Simulation summary

1. Pb2ZrTiO6 (P4mm): DFT-r2SCAN main Raman peak position 51 cm-1, strongest Raman peak area as % of total spectral area 28, scattering efficiency of the strongest Raman line 900 ×10⁻⁹ per cm per sr, differential Raman cross section per unit volume summed over all lines 3200 ×10⁻⁹ per cm per sr, isotropic average of the electronic dielectric tensor 5.78 [measured: PbZr0.5Ti0.5O3 (perovskite, P4mm): electronic permittivity = 5.64 (film, spectroscopic ellipsometry)]
2. AgCuHgSiSe₄ (I4̄): DFT-r2SCAN rms vibrational amplitude of silicon in the c direction at 298 K 0.104 angstrom, r.m.s. amplitude of thermal vibration of Si transverse to the c-axis at T = 298 K 0.097 angstrom, rms vibrational amplitude of selenium in the c direction at 298 K 0.124 angstrom, r.m.s. amplitude of thermal vibration of Se transverse to the c-axis at T = 298 K 0.119 angstrom